DFT results

With SevenNet-l3i5+D3(BJ) (machine-learned potential), we obtain for ordered GaP₀.₂₅As₀.₅Sb₀.₂₅ (Amm2) (remark: without LO-TO splitting) a maximum zone-center phonon frequency (no LO-TO splitting) of 329 cm^-1.
Calculations on ordered Ta₀.₅Nb₀.₅C (R3̄m) (+3.6% biaxial strain parallel to (0001)) with MS2 yield a density of states N(E) averaged over approximately E_F ± 0.2 eV of 0.362 states/eV per atom and an average v_F of 7.246 10⁵ m/s.
Calculations on a sheet of As2Se3 (-2.4% uniaxial strain along a shortest lattice vector) with DFT-LDA yield an ionization energy of 5.12 eV.
With MACE-MPA-0 (machine-learned potential), we obtain for MnFePtPd (P4mm) (remark: not the ground state) a c44 of 103.1 GPa.
Calculations on Li₄SrN₂ (I4₁/amd) (-1.5% biaxial strain parallel to (001)) with DFT (PBEsol) yield a m_e* of 0.27 m0.
With PBEsol+D3, we obtain for PbSiCl₆ (P312) (remark: without LO-TO splitting) a maximum zone-center phonon frequency (no LO-TO splitting) of 404 cm^-1.
With DFT (PBEsol), we obtain for ordered Ta₀.₅Nb₀.₅ (Pm3̄m) (lattice fixed to that of TaW) a density of states N(E) averaged over approximately E_F ± 0.2 eV of 1.307 states/eV per atom, an average v_F of 6.100 10⁵ m/s, a Voigt–Reuss–Hill shear modulus of 61.33 GPa, a Hill-averaged Young's modulus of 169.8 GPa, a c11 of 341.1 GPa and a c12 of 197.1 GPa.
With rev-vdW-DF2, we obtain for FeI₂ (P3̄m1) (under biaxial strain of -4.5% in the (0001) plane, other dimensions fixed) a total magnetic moment per atom of 0.00 μB per atom.
With r2SCAN meta-GGA, we obtain for orthorhombic MgSiN2 (Pna21) (+2.4% uniaxial strain along [010]) a lowest optical phonon frequency at Γ (imaginary shown as negative) of 224.5 cm^-1.
Calculations on CdBe₃S₄ (P3m1) with PET-OMat-S+D3(BJ) (machine-learned potential) yield a V/N of 16.3 Å3/atom.
With DFT (PBEsol), we obtain for La4PdNiO8 (C2/m) (remark: not the ground state) a total magnetic moment per atom of 0.08 μB per atom.
Calculations on TiRuIrAl (P4mm) (pressurized to 9 GPa) with DFT-LDA yield a V/N of 13.0 Å3/atom.
With GW (G0W0@PBEsol), we obtain for ScPdSb (F4̄3m) (lattice fixed to that of ScNiSb) a calculated E_g of 0.54 eV.
Calculations on α-NaS (-3% [11̄00] uniaxial strain, lateral dimensions fixed) with PBE+D4 yield a calculated minimum vertical band gap of 1.491 eV.
Calculations on KNaPbN₂ (P4̄m2) with PET-MAD-S 1.6 (machine-learned potential) yield a lowest optical phonon frequency at Γ (imaginary shown as negative) of 58.89 cm^-1.
Calculations on Hf₃SnO₈ (P4̄3m) with HSE06@PBE yield a calculated minimum vertical band gap of 5.929 eV.
Calculations on wurtzite InSb (P6₃mc) (+1.5% [11̄00] uniaxial strain, lateral dimensions fixed) with DFT (PBEsol) yield a lowest optical phonon frequency at Γ (imaginary shown as negative) of 27.68 cm^-1.
With MACE-MPA-0 (machine-learned potential), we obtain for Al₅P₃N₂ (R3m) a V/N of 16.4 Å3/atom.
Calculations on Au (Im-3m) with r2SCAN meta-GGA yield a density of states N(E) averaged over approximately E_F ± 0.2 eV of 0.274 states/eV per atom and an average v_F of 14.59 10⁵ m/s.
Calculations on ordered MgZr₀.₅Ti₀.₅O₃ (P4/mmm) with r2SCAN meta-GGA yield a lowest optical phonon frequency at Γ (imaginary shown as negative) of -296.9 cm^-1.
Calculations on TlGaSSe (P6̄m2) with DFT-LDA (remark: without LO-TO splitting) yield a maximum zone-center phonon frequency (no LO-TO splitting) of 317 cm^-1.
With r2SCAN meta-GGA, we obtain for NaW₂S₄ (P2/m) a V/N of 19.4 Å3/atom.
With DFT (PBE), we obtain for GaAlN2 (P3m1) (+1% biaxial strain in the (0001) plane) a calculated E_g of 2.53 eV.
With GW (G0W0@PBE), we obtain for RbNbO3 (Pm-3m) (on the lattice of KNbO3) a calculated E_g of 2.31 eV.
With PBE+D3(BJ), we obtain for 3R-MoS2 (R3m) (+1.2% uniaxial strain along [11-20]) a strain energy of 1.507 meV per atom and a longitudinal stress in uniaxial tension (+) or compression (−) of 2.463 GPa.
With DFT (PBE), we obtain for HfWO₅ (I4mm) a lowest optical phonon frequency at Γ (imaginary shown as negative) of -165.8 cm^-1.
Measurements on unstrained CdTe (sphalerite, F-43m) find a band gap of 1.5 eV (at Γ). With HSE06 hybrid DFT, we obtain for sphalerite-type CdTe (uniaxial [111] strain of -1.2%) a calculated minimum vertical band gap of 1.257 eV.
Calculations on AuAgIn₃ (C2) with r2SCAN meta-GGA yield a volumetric mass density of 9.422 g/cc, an average distance from each atom to its closest neighbor of 2.830 angstrom, an a of 11.89 angstrom, a b of 6.813 angstrom, a c-axis lattice parameter of 5.750 angstrom and a β (conventional cell) of 100.8 °.
Measurements on TaSi2 (P6422) find a volume of 14.47 Å³/atom (diffraction). With DFT (PBEsol), we obtain for C40 TaSi2 (P6422) a V/N of 14.3 Å3/atom.
Calculations on a sheet of CdI2 with HSE06 hybrid DFT yield a calculated minimum vertical band gap of 3.742 eV.
Measurements on In0.8Ga0.2As (alloy, zinc blende, F-43m) find a band gap of 0.55 eV (film, 77 K, photoluminescence). Calculations on In4GaAs5 (Imm2) (+1.5% shear strain between [010] and [100]) with DFT (PBEsol) yield a calculated E_g of 0.00 eV.
Calculations on NaO (P6̄2m) (-1.6% biaxial strain parallel to (112̄0)) with DFT (PBE) yield a strain energy of 2.550 meV per atom and a mean in-plane stress (negative in compression) of -1.794 GPa.